Simulation summary

r2SCAN+D3(BJ)-ATM predicts that Hf₂ZrTaS₈ (space group C2/m, #12) has an atomic volume of 22 Å³/atom.
r2SCAN predicts that CsAgSe₄ (space group P2₁2₁2₁, #19) has an atomic volume of 32 Å³/atom. When it is measured, the volume is 30.79 Å³/atom (diffraction).
Stillinger-Weber (force field) predicts that Cd₃Zn₂S₅ (space group C2, #5) has an atomic volume of 23 Å³/atom.
PET-MAD-S 1.6 (machine-learned potential) gives Na₄LiI₅ (space group Immm, #71) an atomic volume of 32 Å³/atom.
r2SCAN gives Mg₄ZnS₄Se (space group Cm, #8) an atomic volume of 23 Å³/atom.
PBEsol gives germania (space group C2/m, #12) an atomic volume of 10 Å³/atom. As measured, GeO2 (P42/mnm) has a volume of 9.22 Å³/atom (diffraction).
SevenNet-l3i5 (machine-learned potential) gives CaAgSb (space group Pnma) an atomic volume of 25 Å³/atom. In the lab, it shows a volume of 24.75 Å³/atom (diffraction).
r2SCAN+D3(BJ) predicts that Mo₃WTe₈ (space group Pm, #6) has an atomic volume of 26 Å³/atom.
PBEsol gives MgBi2O4 (space group C2/m) an atomic volume of 15 Å³/atom.
r2SCAN predicts that InGaSSe (space group Pmn2₁, #31) (remark: doubtful: it relaxed to a cell whose proportions differ from the given one's by over 8%) has an atomic volume of 25 Å³/atom.
PBEsol gives Ni4Cu3Al (space group I4/mmm) an atomic volume of 11 Å³/atom.
r2SCAN gives Cd₂Hf₂Pt₃ (space group Cm, #8) an atomic volume of 19 Å³/atom.
r2SCAN+SOC predicts that NbW₃ (space group Fm-3m, #225) has an atomic volume of 16 Å³/atom.
PBEsol gives Ga₆Sn (space group P4/nbm, #125) an atomic volume of 19 Å³/atom.
Stillinger-Weber (force field) predicts that CdZn3S2Se2 (space group Cm) has an atomic volume of 23 Å³/atom.
SevenNet-0 (machine-learned potential) predicts that Sn₄As₃S (space group Cmmm, #65) has an atomic volume of 25 Å³/atom.
r2SCAN gives RhAl₃ (space group Cmcm, #63) an atomic volume of 15 Å³/atom.
r2SCAN gives SrRh₂ (space group P6₃/mmc, #194) an atomic volume of 19 Å³/atom.
r2SCAN+SOC gives BaMgH₄ (space group Cmcm, #63) an atomic volume of 13 Å³/atom.
PET-OMat-S (machine-learned potential) predicts that Ni3AuSn2Sb (space group P1) has an atomic volume of 18 Å³/atom.
r2SCAN+D3(BJ) gives Zr₂TiN₂ (space group C2/m, #12) an atomic volume of 13 Å³/atom.
r2SCAN gives barium zincate (space group P3₁21, #152) an atomic volume of 17 Å³/atom. Experiment gives it a volume of 16.84 Å³/atom (diffraction).
r2SCAN gives K₂CdSnS₄ (space group I-42m, #121) an atomic volume of 26 Å³/atom.
SevenNet-0 (machine-learned potential) predicts that Li₂TaO₃ (space group C2/m, #12) has an atomic volume of 10 Å³/atom.